Calculated properties

Ag₃CuSi₂Se₆ (P1, triclinic) (external pressure of 6 GPa) was studied in PBEsol, where its calculated direct gap E_g,dir equals 0.443 eV. Sc3InAlN5 (R3m) (at 6 GPa) was studied in PBEsol, where its calculated direct gap E_g,dir equals 1.544 eV. Cd₄Pb₂Se₃Te₃ (Cm, monoclinic) was studied in HSE06, where its calculated direct gap E_g,dir equals 1.676 eV and its directionally averaged hole effective mass (harmonic mean) equals 0.683 m_e. In experiments on unstrained GaCuSe2 (I-42d), the band gap is 1.68 eV (bulk). Within GLLB-SC, chalcopyrite GaCuSe₂ ([110]–[001] shear strain: +3.6%) is found to have a calculated direct gap E_g,dir of 0.986 eV. HfMn₂TeO₈ (Cmmm, orthorhombic) (opposite spins on successive (001) layers) was studied in ωB97X, where its calculated direct gap E_g,dir equals 8.134 eV and its largest single-site spin moment (m_max) equals 3.734 Bohr magnetons. Se2S (P21) (at 4 GPa) was studied in rev-vdW-DF2, where its calculated direct gap E_g,dir equals 1.240 eV. Within rev-vdW-DF2, GeSb4S7 (P-3m1) is found to have a calculated direct gap E_g,dir of 0.319 eV. Within DD-RSH-CAM, YPb₂SbO₆ (Fm3̄m, cubic) (keeping the Ba₂YSbO₆ lattice) is found to have a calculated direct gap E_g,dir of 4.292 eV and a median of the optical transition energies of 7.921 eV. Within r²SCAN+D3(BJ), GeI₃ (R3̄, rhombohedral) (external pressure of 4 GPa) is found to have a calculated direct gap E_g,dir of 1.985 eV. Within PBEsol, Na4HF3 (Pm-3m) is found to have a calculated direct gap E_g,dir of 5.324 eV. As measured, unstrained CsHgNO3Cl2 (P63/mmc) has a band gap of 3.1 eV. Within HSE06, CsHgNO3Cl2 (P63/mmc) (+0.5% biaxial strain in the (10-10) plane) is found to have a calculated direct gap E_g,dir of 4.637 eV, a strain energy E_s of 0.030 meV/atom and an average in-plane stress (σ_xx + σ_yy)/2 (tensile > 0) of 0.060 GPa. Within HSE06, CoLiNa₂H₆ (P3̄m1, trigonal) is found to have a calculated direct gap E_g,dir of 4.287 eV. Within DD-r²SCANH, NaB₆C (Amm2, orthorhombic) (biaxially strained by +3% in the (001) plane, cell otherwise fixed) is found to have a calculated direct gap E_g,dir of 2.529 eV. Within LMBJ, Cd₆PbZn₃S₂Te₈ (P1, triclinic) is found to have a calculated direct gap E_g,dir of 1.778 eV. Zn₄S₂SeTe (Pm, monoclinic) (biaxially strained by -0.8% in the (001) plane) was studied in HSE06, where its calculated direct gap E_g,dir equals 1.640 eV, its directionally averaged hole effective mass (harmonic mean) equals 0.335 m_e, its strain energy E_s equals 1.060 meV/atom and its average in-plane stress (σ_xx + σ_yy)/2 (tensile > 0) equals -0.939 GPa. AcLi₃Sb₂ (P3̄m1, trigonal) was studied in HSE06, where its calculated direct gap E_g,dir equals 1.174 eV. IrSeBr (Pmmn, orthorhombic) was studied in HISS, where its calculated direct gap E_g,dir equals 1.316 eV. ZnCdMg₂Te₄ (Cm, monoclinic) (uniaxial strain ε = -1.5% along [001]) was studied in r2SCAN, where its calculated direct gap E_g,dir equals 1.922 eV. Within BEEF-vdW, TlBiCl6 (R-3m) is found to have a calculated direct gap E_g,dir of 0.568 eV. C₆H₁₄N₄O₄Te₂ (P1̄, triclinic) was studied in HSE06+D3(BJ), where its calculated direct gap E_g,dir equals 2.694 eV. Within optB88-vdW, C₈H₁₀N₂ (P2₁/c, monoclinic) (external pressure of 2 GPa) is found to have a calculated direct gap E_g,dir of 5.909 eV. Within HISS, GaAl4N2As3 (I-4m2) (at 12 GPa) is found to have a calculated direct gap E_g,dir of 0.443 eV. Ti₂ZrHfO₈ (Pm, monoclinic) was studied in MS2, where its calculated direct gap E_g,dir equals 3.777 eV. SrN6 (Fddd) was studied in B1WC, where its calculated direct gap E_g,dir equals 4.975 eV. Within r²SCAN+rVV10, Ti₂LaNaO₆ (P4/mmm, tetragonal) (biaxially strained by -1% in the (100) plane) is found to have a calculated direct gap E_g,dir of 2.644 eV. CdSn₂Pb₃S₆ (C2/m, monoclinic) was studied in HSE06, where its calculated direct gap E_g,dir equals 0.591 eV and its directionally averaged hole effective mass (harmonic mean) equals 0.145 m_e. Within HLE17, rhombohedral S (R-3) (at 1.5 GPa) is found to have a calculated direct gap E_g,dir of 2.655 eV. Within r²SCAN+D3(BJ), SOCl₂ (P2₁/c, monoclinic) (external pressure of 1 GPa) is found to have a calculated direct gap E_g,dir of 3.914 eV. Within WC, Al₂InP₂Sb (Imm2, orthorhombic) is found to have a calculated direct gap E_g,dir of 0.557 eV. Within TASK, Al₂AgS₃I (Cm, monoclinic) is found to have a calculated direct gap E_g,dir of 3.611 eV. Al₄PbBaS₈ (P422, tetragonal) (biaxially strained by +1.5% in the (100) plane) was studied in HSE06, where its calculated direct gap E_g,dir equals 4.098 eV, its strain energy E_s equals 2.827 meV/atom and its average in-plane stress (σ_xx + σ_yy)/2 (tensile > 0) equals 1.263 GPa. Within HSE06, WGaLaO₆ (P312, trigonal) is found to have a calculated direct gap E_g,dir of 4.376 eV.